Relaxed structures from a DFT study of S on O's site in Ga2O3 (R-3c)

They can include metastable forms and reference structures, such as a clean host or a free molecule. Learned potentials proposed many of the starting structures, and made any amorphous part.

A periodic cell (Ga32O47S, charge +4), relaxed in r2SCAN with forces of up to 0.25 eV/Å left:
80
Lattice="-4.9855 -8.6352 0 -9.971 0 0 -4.9855 -2.8784 -8.9624" pbc="T T T"
Ga -14.904 -8.605 -8.692
Ga -9.94 -8.52 -8.718
Ga -12.385 -4.341 -8.711
Ga -7.507 -4.298 -8.718
Ga -4.918 -2.822 -8.069
O -14.148 -4.5 -7.955
O -13.968 -10.068 -7.873
O -8.886 -9.935 -7.929
O -11.658 -8.738 -7.896
O -16.648 -8.645 -7.912
O -14.151 -7.046 -7.88
O -6.478 -5.698 -7.912
O -6.748 -2.713 -7.931
O -9.188 -7.025 -7.811
O -11.454 -5.735 -7.808
O -9.185 -4.415 -7.818
O -11.743 -2.737 -7.803
Ga -12.426 -7.198 -7.037
Ga -7.441 -7.09 -7.035
Ga -9.969 -2.865 -7.021
Ga -17.305 -9.872 -6.609
Ga -12.511 -10.064 -6.533
Ga -14.903 -5.778 -6.547
Ga -9.956 -5.751 -6.321
S -4.849 -2.849 -5.742
O -15.704 -10.177 -5.647
O -8.235 -8.552 -5.611
O -13.18 -8.486 -5.644
O -10.928 -7.222 -5.583
O -15.921 -7.142 -5.649
O -8.19 -5.859 -5.592
O -13.218 -5.81 -5.637
O -10.74 -4.169 -5.587
O -5.748 -4.18 -5.609
O -8.431 -2.858 -5.618
O -10.793 -10.217 -5.541
Ga -14.935 -8.595 -4.871
Ga -9.914 -8.615 -4.695
Ga -7.491 -4.27 -4.719
Ga -12.378 -4.439 -4.645
Ga -12.412 -7.248 -4.212
Ga -7.445 -7.146 -4.208
Ga -9.968 -2.855 -4.22
O -6.459 -8.585 -3.424
O -14.152 -7.333 -3.416
O -9.172 -7.311 -3.368
O -3.957 -4.354 -3.372
O -8.973 -4.286 -3.382
O -11.735 -2.98 -3.43
O -9.213 -1.292 -3.412
O -11.456 -8.647 -3.329
O -11.678 -5.672 -3.347
O -6.684 -5.602 -3.345
O -6.708 -2.982 -3.341
O -4.18 -1.271 -3.336
Ga -4.933 -2.882 -2.843
Ga -4.94 -5.817 -2.588
Ga -9.93 -5.741 -2.572
Ga -7.521 -1.42 -2.572
Ga -2.41 -1.362 -2.585
Ga -14.934 -8.625 -2.092
Ga -9.938 -8.58 -1.913
Ga -12.413 -4.32 -1.896
Ga -7.482 -4.312 -1.937
O -8.197 -8.763 -1.154
O -13.446 -5.723 -1.165
O -10.684 -4.428 -1.174
O -5.672 -4.321 -1.216
O -3.34 -2.752 -1.229
O -8.19 -2.717 -1.165
O -5.887 -1.471 -1.165
O -13.252 -8.745 -1.078
O -5.674 -7.096 -1.092
O -10.695 -7.04 -1.118
O -8.443 -5.741 -1.145
O -10.925 -1.403 -1.15
Ga -7.467 -7.172 -0.375
Ga -12.432 -7.142 -0.409
Ga -9.932 -2.879 -0.39
Ga -4.963 -2.84 -0.101

A periodic cell (Ga32O47S, charge +3, atomic moments summing to 0.7 μB), relaxed in r2SCAN with forces of up to 0.26 eV/Å left:
80
Lattice="-4.9855 -8.6352 0 -9.971 0 0 -4.9855 -2.8784 -8.9624" pbc="T T T"
Ga -14.917 -8.617 -8.696
Ga -9.936 -8.555 -8.726
Ga -12.398 -4.339 -8.736
Ga -7.49 -4.298 -8.719
O -13.956 -10.066 -7.872
O -8.905 -9.98 -7.921
O -16.658 -8.709 -7.894
O -11.669 -8.728 -7.921
O -14.159 -7.054 -7.889
O -6.487 -5.73 -7.927
O -14.143 -4.504 -7.937
O -11.714 -2.748 -7.853
O -6.738 -2.718 -7.913
O -9.191 -7.04 -7.835
O -11.45 -5.731 -7.84
O -9.18 -4.428 -7.84
Ga -4.926 -2.856 -7.794
Ga -12.421 -7.19 -7.045
Ga -7.446 -7.143 -7.046
Ga -9.953 -2.866 -7.033
Ga -17.344 -9.951 -6.55
Ga -12.489 -10.044 -6.505
Ga -14.908 -5.817 -6.531
Ga -9.944 -5.738 -6.361
O -15.92 -7.18 -5.652
O -15.692 -10.19 -5.644
O -10.763 -10.048 -5.613
O -13.188 -8.477 -5.649
O -8.22 -8.524 -5.621
O -10.932 -7.178 -5.604
O -8.193 -5.869 -5.606
O -13.205 -5.842 -5.638
O -5.742 -4.322 -5.587
O -10.719 -4.155 -5.613
O -8.41 -2.859 -5.623
S -4.869 -2.877 -5.528
Ga -14.925 -8.609 -4.84
Ga -9.929 -8.563 -4.722
Ga -12.42 -4.348 -4.733
Ga -7.486 -4.293 -4.731
Ga -12.43 -7.19 -4.217
Ga -7.439 -7.156 -4.216
Ga -9.96 -2.855 -4.222
O -6.452 -8.586 -3.406
O -14.161 -7.328 -3.407
O -9.172 -7.291 -3.376
O -11.68 -5.617 -3.38
O -8.975 -4.282 -3.385
O -11.721 -2.971 -3.415
O -9.216 -1.285 -3.406
O -11.457 -8.6 -3.339
O -6.705 -5.606 -3.342
O -3.955 -4.37 -3.34
O -6.734 -2.972 -3.343
O -4.166 -1.227 -3.33
Ga -4.934 -2.857 -2.916
Ga -4.965 -5.818 -2.57
Ga -9.94 -5.732 -2.575
Ga -7.51 -1.383 -2.581
Ga -2.406 -1.364 -2.571
Ga -14.928 -8.619 -2.041
Ga -9.926 -8.57 -1.933
Ga -12.417 -4.336 -1.946
Ga -7.49 -4.302 -1.941
O -3.343 -2.756 -1.253
O -10.697 -4.438 -1.17
O -5.683 -4.325 -1.223
O -8.208 -2.717 -1.159
O -5.873 -1.482 -1.206
O -13.218 -8.751 -1.116
O -8.192 -8.747 -1.137
O -5.692 -7.068 -1.122
O -10.69 -7.037 -1.133
O -13.431 -5.741 -1.148
O -8.45 -5.733 -1.148
O -10.928 -1.407 -1.143
Ga -12.417 -7.157 -0.378
Ga -7.466 -7.153 -0.36
Ga -9.948 -2.888 -0.378
Ga -4.955 -2.854 -0.138

A periodic cell (Ga76O113S, charge +4), relaxed in r2SCAN:
190
Lattice="7.4783 10.0743 4.4812 12.4638 -1.4392 -4.4812 -4.9855 11.5135 -4.4812" pbc="T T T"
Ga 7.512 10.094 -8.02
O 8.284 8.431 -7.917
O 5.679 10.183 -7.9
O 8.509 11.637 -7.913
Ga 10.097 11.702 -6.586
Ga 7.486 7.129 -6.505
Ga 4.9 11.508 -6.504
S 7.585 10.077 -5.691
O 9.203 4.465 -5.607
O 6.503 5.774 -5.598
O 11.454 5.774 -5.591
O 4.243 7.091 -5.594
O 9.177 7.136 -5.608
O 1.737 8.772 -5.6
O 6.694 8.754 -5.56
O 11.657 8.765 -5.587
O 4.021 10.073 -5.601
O 1.734 11.386 -5.61
O 11.676 11.401 -5.601
O 9.176 13.004 -5.595
O 4.233 13.054 -5.595
O 6.506 14.345 -5.589
O 11.461 14.382 -5.619
O 9.205 15.675 -5.598
O 6.635 11.343 -5.51
Ga 7.463 4.313 -4.774
Ga 12.468 4.351 -4.782
Ga 0.008 8.623 -4.785
Ga 2.489 12.95 -4.772
Ga 12.466 12.965 -4.764
Ga 9.95 17.258 -4.777
Ga 4.916 8.648 -4.691
Ga 7.492 12.977 -4.674
Ga 10.047 8.481 -4.616
Ga 12.431 1.541 -4.216
Ga 9.972 5.679 -4.177
Ga 4.984 5.771 -4.186
Ga -2.421 10.047 -4.211
Ga 2.45 10.091 -4.194
Ga 12.449 10.078 -4.183
Ga 4.985 14.378 -4.179
Ga 9.988 14.41 -4.184
Ga 12.402 18.655 -4.208
O 8.431 -0.018 -3.384
O 10.724 1.279 -3.353
O 8.228 2.991 -3.358
O 13.228 3.035 -3.361
O 5.975 4.335 -3.36
O 10.956 4.273 -3.355
O 8.245 5.594 -3.364
O 13.216 5.619 -3.361
O 3.248 5.652 -3.363
O 0.746 7.337 -3.361
O -1.508 8.62 -3.361
O 13.412 8.634 -3.356
O 10.667 9.933 -3.413
O 0.719 9.959 -3.363
O 3.207 11.647 -3.357
O 13.191 11.644 -3.355
O 0.952 12.963 -3.36
O 10.961 12.977 -3.364
O 3.245 14.245 -3.357
O 13.225 14.267 -3.362
O -1.725 14.353 -3.426
O 5.75 15.943 -3.357
O 15.728 15.944 -3.377
O 10.739 15.973 -3.365
O 8.464 17.265 -3.363
O 13.459 17.275 -3.36
O 10.703 18.577 -3.363
O 5.726 7.347 -3.347
O 10.719 7.251 -3.302
O 8.468 8.558 -3.324
O 3.447 8.669 -3.34
O 5.7 9.975 -3.31
O -1.805 11.657 -3.284
O 8.272 11.661 -3.312
O 5.978 12.951 -3.335
O 8.258 14.258 -3.34
Ga 7.488 10.055 -2.798
Ga 14.957 2.962 -2.553
Ga 4.99 2.902 -2.547
Ga 9.958 2.85 -2.523
Ga 7.454 7.102 -2.54
Ga -2.48 7.179 -2.547
Ga 2.471 7.209 -2.538
Ga 12.488 7.168 -2.516
Ga -0.011 11.521 -2.528
Ga 10.035 11.548 -2.538
Ga 14.932 11.516 -2.533
Ga 4.914 11.563 -2.531
Ga 2.499 15.817 -2.534
Ga 7.487 15.843 -2.533
Ga 12.465 15.832 -2.533
Ga 9.938 20.136 -2.539
Ga 4.988 0.012 -1.957
Ga 2.504 4.36 -1.96
Ga -0.012 8.646 -1.954
Ga 17.433 12.957 -1.954
Ga 0.003 17.263 -1.957
Ga 7.487 4.293 -1.94
Ga 12.441 4.295 -1.939
Ga 9.98 8.567 -1.857
Ga 14.933 8.638 -1.947
Ga 4.927 8.65 -1.9
Ga 2.462 12.958 -1.939
Ga 7.502 13 -1.885
Ga 12.468 12.97 -1.939
Ga 4.994 17.247 -1.948
Ga 9.981 17.271 -1.944
O 1.495 2.926 -1.169
O 6.751 8.632 -1.225
O 9.086 10.158 -1.23
O 6.576 11.444 -1.195
O 4.251 18.837 -1.156
O 4.229 1.57 -1.127
O 6.496 2.874 -1.122
O -0.767 4.197 -1.129
O 4.239 4.204 -1.133
O 9.22 4.162 -1.116
O 1.732 5.908 -1.124
O 6.723 5.903 -1.122
O 11.71 5.869 -1.114
O 16.693 5.881 -1.129
O 3.994 7.208 -1.114
O 8.966 7.161 -1.082
O 13.967 7.191 -1.117
O 1.717 8.521 -1.124
O 11.704 8.505 -1.116
O 16.676 8.488 -1.146
O 4.21 10.234 -1.09
O 14.188 10.207 -1.116
O 1.473 11.52 -1.116
O 11.455 11.493 -1.132
O 16.458 11.523 -1.128
O 4.233 12.817 -1.115
O 9.238 12.818 -1.091
O 14.19 12.823 -1.118
O 1.729 14.52 -1.116
O 6.72 14.531 -1.106
O 11.714 14.535 -1.119
O 4 15.824 -1.115
O 8.992 15.84 -1.127
O 1.729 17.129 -1.132
O 6.725 17.14 -1.122
O 6.486 20.17 -1.116
Ga 2.499 1.512 -0.401
Ga 2.513 18.663 -0.358
Ga 9.984 5.721 -0.281
Ga 4.979 5.771 -0.301
Ga 2.459 10.082 -0.286
Ga 12.462 10.068 -0.291
Ga 17.398 10.075 -0.349
Ga 4.983 14.398 -0.291
Ga 9.98 14.421 -0.293
Ga 7.469 10.081 -0.123
Ga 5.022 2.91 0.273
Ga 2.479 7.217 0.287
Ga 7.506 7.152 0.313
Ga 12.465 7.18 0.304
Ga 4.93 11.515 0.307
Ga 14.931 11.517 0.294
Ga 9.991 11.566 0.31
Ga 2.495 15.808 0.296
Ga 7.48 15.841 0.295
O 5.753 4.475 1.112
O 8.471 5.73 1.13
O 3.492 5.799 1.116
O 5.764 7.113 1.101
O 10.733 7.052 1.111
O 3.227 8.776 1.114
O 8.228 8.753 1.139
O 13.188 8.769 1.125
O 5.949 10.091 1.143
O 10.893 10.076 1.108
O 3.211 11.389 1.127
O 8.25 11.39 1.142
O 13.189 11.386 1.113
O 5.758 13.046 1.114
O 10.741 13.11 1.122
O 3.478 14.376 1.122
O 8.466 14.411 1.104
O 5.744 15.684 1.125
Ga 4.947 8.635 1.94
Ga 9.985 8.6 1.934
Ga 7.491 12.992 1.927
Ga 7.468 10.074 2.509
O 6.528 8.661 3.413
O 9.151 9.972 3.446
O 6.736 11.594 3.434

A periodic cell (Ga32O47S, charge +4), relaxed in HSE06 with forces of up to 0.14 eV/Å left:
80
Lattice="-4.9855 -8.6352 0 -9.971 0 0 -4.9855 -2.8784 -8.9624" pbc="T T T"
Ga -14.903 -8.604 -8.689
Ga -9.936 -8.527 -8.722
Ga -12.386 -4.337 -8.712
Ga -7.504 -4.288 -8.72
O -14.145 -4.489 -7.957
Ga -4.913 -2.827 -8.048
O -13.969 -10.068 -7.875
O -8.891 -9.947 -7.941
O -11.656 -8.737 -7.899
O -16.652 -8.641 -7.921
O -14.152 -7.043 -7.878
O -6.476 -5.69 -7.914
O -6.734 -2.71 -7.942
O -9.188 -7.026 -7.819
O -11.452 -5.734 -7.813
O -9.182 -4.417 -7.823
O -11.738 -2.73 -7.811
Ga -12.422 -7.197 -7.041
Ga -7.441 -7.081 -7.046
Ga -9.97 -2.869 -7.028
Ga -17.293 -9.854 -6.621
Ga -12.519 -10.059 -6.532
Ga -14.9 -5.78 -6.538
Ga -9.954 -5.754 -6.324
O -15.707 -10.174 -5.654
O -13.184 -8.486 -5.65
O -15.919 -7.145 -5.657
S -4.879 -2.852 -5.719
O -8.234 -8.553 -5.62
O -10.928 -7.221 -5.581
O -8.194 -5.86 -5.591
O -13.214 -5.808 -5.632
O -10.739 -4.174 -5.587
O -5.759 -4.177 -5.598
O -8.433 -2.859 -5.62
O -10.805 -10.223 -5.536
Ga -14.933 -8.598 -4.871
Ga -9.912 -8.613 -4.699
Ga -7.508 -4.272 -4.709
Ga -12.363 -4.456 -4.634
Ga -12.416 -7.255 -4.206
Ga -7.442 -7.147 -4.208
Ga -9.972 -2.853 -4.218
O -6.457 -8.589 -3.425
O -14.158 -7.335 -3.419
O -9.171 -7.31 -3.371
O -3.953 -4.359 -3.357
O -8.98 -4.282 -3.374
O -11.735 -2.987 -3.43
O -9.212 -1.29 -3.413
O -11.454 -8.648 -3.331
O -11.676 -5.68 -3.338
O -6.688 -5.602 -3.346
O -6.706 -2.984 -3.323
O -4.18 -1.274 -3.325
Ga -4.928 -2.885 -2.835
Ga -4.945 -5.821 -2.589
Ga -9.924 -5.743 -2.565
Ga -7.519 -1.419 -2.572
Ga -2.411 -1.365 -2.588
Ga -14.935 -8.624 -2.093
Ga -9.934 -8.582 -1.914
Ga -12.414 -4.323 -1.898
Ga -7.479 -4.307 -1.93
O -8.195 -8.754 -1.151
O -13.44 -5.729 -1.164
O -10.688 -4.425 -1.172
O -5.669 -4.314 -1.215
O -3.349 -2.756 -1.236
O -8.195 -2.719 -1.159
O -5.881 -1.474 -1.167
O -10.922 -1.401 -1.154
O -13.251 -8.743 -1.09
O -5.68 -7.092 -1.108
O -10.692 -7.046 -1.118
O -8.439 -5.735 -1.142
Ga -7.465 -7.163 -0.374
Ga -12.428 -7.146 -0.419
Ga -9.935 -2.878 -0.389
Ga -4.961 -2.839 -0.098

A periodic cell (Ga32O47S, charge +4), relaxed in DD-RSH-CAM with forces of up to 0.15 eV/Å left:
80
Lattice="-4.9855 -8.6352 0 -9.971 0 0 -4.9855 -2.8784 -8.9624" pbc="T T T"
Ga -14.901 -8.602 -8.698
Ga -9.926 -8.528 -8.729
Ga -12.388 -4.341 -8.718
Ga -7.501 -4.275 -8.726
O -8.887 -9.949 -7.955
O -14.143 -4.49 -7.961
Ga -4.907 -2.827 -7.986
O -6.728 -2.701 -7.958
O -13.966 -10.063 -7.871
O -11.651 -8.735 -7.9
O -16.643 -8.631 -7.916
O -14.15 -7.043 -7.879
O -6.476 -5.684 -7.916
O -9.185 -7.023 -7.821
O -11.451 -5.732 -7.812
O -9.178 -4.413 -7.829
O -11.735 -2.728 -7.813
Ga -12.418 -7.198 -7.041
Ga -7.44 -7.071 -7.047
Ga -9.97 -2.87 -7.026
Ga -17.28 -9.838 -6.629
Ga -12.535 -10.055 -6.534
Ga -14.895 -5.797 -6.545
Ga -9.955 -5.756 -6.331
O -15.704 -10.17 -5.657
O -13.187 -8.481 -5.652
O -15.923 -7.146 -5.658
S -4.921 -2.852 -5.68
O -8.242 -8.56 -5.617
O -10.931 -7.219 -5.585
O -8.198 -5.867 -5.595
O -13.219 -5.805 -5.634
O -10.736 -4.178 -5.589
O -5.792 -4.172 -5.614
O -8.441 -2.861 -5.622
O -10.833 -10.22 -5.53
Ga -14.933 -8.598 -4.86
Ga -9.912 -8.598 -4.688
Ga -7.523 -4.28 -4.703
Ga -12.348 -4.474 -4.627
Ga -12.417 -7.263 -4.209
Ga -7.441 -7.149 -4.213
Ga -9.973 -2.851 -4.225
O -6.457 -8.592 -3.427
O -14.157 -7.34 -3.423
O -9.166 -7.309 -3.372
O -6.688 -5.601 -3.359
O -8.979 -4.284 -3.382
O -11.735 -2.99 -3.44
O -9.212 -1.294 -3.414
O -11.451 -8.648 -3.338
O -11.667 -5.69 -3.345
O -3.946 -4.368 -3.337
O -6.703 -2.987 -3.301
O -4.185 -1.266 -3.307
Ga -4.919 -2.889 -2.819
Ga -4.949 -5.829 -2.584
Ga -9.92 -5.745 -2.556
Ga -7.519 -1.417 -2.566
Ga -2.409 -1.366 -2.588
Ga -14.934 -8.627 -2.092
Ga -9.926 -8.586 -1.915
Ga -12.42 -4.329 -1.904
Ga -7.473 -4.3 -1.934
O -3.357 -2.756 -1.25
O -13.433 -5.734 -1.16
O -10.692 -4.425 -1.171
O -5.665 -4.312 -1.214
O -8.197 -2.72 -1.155
O -5.883 -1.473 -1.163
O -10.929 -1.406 -1.163
O -8.19 -8.75 -1.146
O -13.239 -8.75 -1.105
O -5.68 -7.074 -1.131
O -10.689 -7.046 -1.123
O -8.437 -5.732 -1.145
Ga -12.428 -7.155 -0.422
Ga -7.454 -7.158 -0.373
Ga -9.937 -2.876 -0.388
Ga -4.96 -2.836 -0.092
